Q: What does PBEsol give for Ca2HgO3 (Immm)?
A: The elastic Debye temperature θ<sub>D</sub> is 307.0 K.

Q: What does HSE06 give for Cu<sub>2</sub>BiAlSe<sub>4</sub> (#121)?
A: The calculated minimum vertical band gap is 1.495 eV.

When unstrained Li6UO6 (R-3m) is measured, the volume is 11.35 Å³/atom (diffraction).
Q: What does PBEsol give for Li6UO6 (R-3m) (+3% uniaxial strain along [1-100])?
A: The mean atomic volume is 11.5 Å3/atom.

Q: What does r²SCAN give for KHg2F5 (Immm) (remark: doubtful)?
A: The calculated energy gap is 1.89 eV.

Task: estimate the r²SCAN result for Mg<sub>6</sub>SnSiNF (#216) (uniaxial strain ε = -2.4% along [111]).
Answer: mean atomic volume 16.2 Å3/atom

As measured, CaSiF6 (tetragonal) has a formation enthalpy of -2824 kJ/mol (298.15 K).
Task: estimate the r²SCAN result for CaSiF6 (R-3) (remark: doubtful: it relaxed to a cell whose proportions differ from the given one's by over 8%).
Answer: formation energy from the elements -3.77 eV atom⁻¹

Q: What does SevenNet-0 (machine-learned potential) give for MgB<sub>2</sub>SiN<sub>4</sub> (#121)?
A: The Voigt–Reuss–Hill shear modulus is 149.0 GPa, the modulus of elasticity (Hill average) is 378.5 GPa, the C<sub>11</sub> is 386.6 GPa, the C<sub>12</sub> is 206.7 GPa, the C<sub>13</sub> is 209.3 GPa and the C<sub>33</sub> is 446.7 GPa.

Q: What does HSE06 give for Mo3Co2Cu3 (R32) (on the lattice of Mo3Ir2Cu3)?
A: The calculated energy gap is 0.00 eV.

Q: What does WC give for InAl<sub>2</sub>As<sub>3</sub> (#8) (Cm-ordered) (remark: doubtful: it includes the strain energy of another functional's geometry)?
A: The total energy with respect to the Cc-ordered phase is 9.331 meV per atom.

Task: estimate the PBEsol result for Sr<sub>3</sub>V<sub>2</sub>Se<sub>7</sub> (#139) (P = 1.5 GPa).
Answer: unit-cell edge length a 4.686 angstrom, cell parameter along the c axis 26.07 angstrom, theoretical density 5.322 g/cm³, nearest-neighbor distance averaged over all atoms 2.605 angstrom, min. V–1NN distance 2.369 angstrom and longest V–X distance (X = first-shell neighbor) 2.446 angstrom

Q: What does PBEsol give for TiAgF<sub>6</sub> (#2)?
A: The formation energy from the elements is -2.49 eV atom⁻¹.

Q: What does HSE06 give for Sc<sub>5</sub>GaN<sub>6</sub> (#123)?
A: The calculated energy gap is 1.10 eV.

Task: estimate the LDA result for V2CO (P63/mmc).
Answer: formation energy from the elements -1.41 eV atom⁻¹

Task: estimate the PBEsol result for HfTi<sub>4</sub>W<sub>5</sub> (#123).
Answer: bulk elastic modulus 198 GPa

Task: estimate the HSEsol result for Co<sub>2</sub>PdPtNi<sub>5</sub> (#2) (ordered P-1 structure with 100% unlike-atom pairs).
Answer: calculated energy gap 0.00 eV

Q: What does rVV10 give for C10H2I2O2S2 (C2/c)?
A: The formation energy from the elements is -0.11 eV atom⁻¹.